DFT results

compound, symmetry, method, ΔHf [eV/atom], observed
Ge2O8SnZn2, "C2/c, no. 15", r2SCAN, -1.69, -
GeSc2Te4, "R-3m, no. 166", r²SCAN+rVV10, -0.97, -
InK7Se8Zn4, "Pm, no. 6", r2SCAN, -1.13, -
Hf2Te, "P4/nmm, no. 129", r²SCAN+D3, -0.58, -
LiNiSn, "F-43m, no. 216", r2SCAN, -0.13, -
La4NO4, "R-3m, no. 166", r²SCAN+rVV10, -3.12, -
carborundum (SiC), "Pnnm, no. 58", r2SCAN, -0.25, "SiC (cubic, beta, F-43m): formation enthalpy = -65.3 kJ/mol (298.15 K)"
Ca7Ga16PdS16Se16, "P2, no. 3", r²SCANh, -1.17, -
orthorhombic dicesium molybdate, -, r²SCAN+U+rVV10, -2.20, "formation enthalpy = -1514 kJ/mol, or -2.242 eV/atom (298.15 K, solution calorimetry)"
germanium monoselenide (GeSe), "Pca21, no. 29", r²SCAN+D4, -0.20, "GeSe (Pnma): formation enthalpy = -50.3 kJ/mol, or -0.26066 eV/atom (298.15 K)"
CaN2Ti, "Cmc21, no. 36", r2SCAN, -1.61, -
FLiMgO, "P4/nmm, no. 129", r2SCAN, -3.04, -
AsCsHfSe, "P21/m, no. 11", r2SCAN, -1.24, -
sodalite-type zinc(II) oxide, -, PBEsol, -1.38, ZnO (P63mc): formation enthalpy = -348.28 kJ/mol (298.15 K)
LuO2Rb, "R-3m, no. 166", r²SCAN+rVV10, -3.00, -
CaHf2N3, "Immm, no. 71", r2SCAN, -1.81, -
La4N5Sc, "C2/m, no. 12", r2SCAN, -1.54, -
PbCdGeS4, I-4, r2SCAN, -0.58, -
Ba4GeO3, "Cmcm, no. 63", r2SCAN, -2.22, -
As4O6, P63/mmc, r²SCAN+rVV10, -1.26, "As2O3 (claudetite (monoclinic), P21/c): formation enthalpy = -654.8 kJ/mol"
CsRb2Ga6Ge7As4, F-43m, r²SCAN+rVV10, -0.28, -
LiN6Re3, "P63/mcm, no. 193", r2SCAN, -0.02, -
Ga2O7Si2, "P21/c, no. 14", r²SCANh, -2.58, -
zinc-blende indium monobismuthide, -, r²SCAN+rVV10, -0.04, -
BaSr11Fe8O24, P4mm, r²SCAN+U, -2.54, -
AlHO4Si, "P2/m, no. 10", r2SCAN, -2.58, -
(CH4)(S8)2, "P-4, no. 81", r²SCAN+rVV10, -0.05, -
FeCo2Pd3, P4/mmm, r2SCAN, -0.07, -
beryllium sulphide (BeS), "R3m, no. 160", r2SCAN, -1.22, "BeS (sphalerite, F-43m): formation enthalpy = -56.1 kcal/mol (powder)"
AgAl2PSSe, "Cmc21, no. 36", HSE06, -0.77, -
ordered Mg0.5Hg0.5In2Se4, "R3m, no. 160", r²SCAN+rVV10, -0.73, -
Gd2H2KS2, "P63/mmc, no. 194", r2SCAN, -1.51, -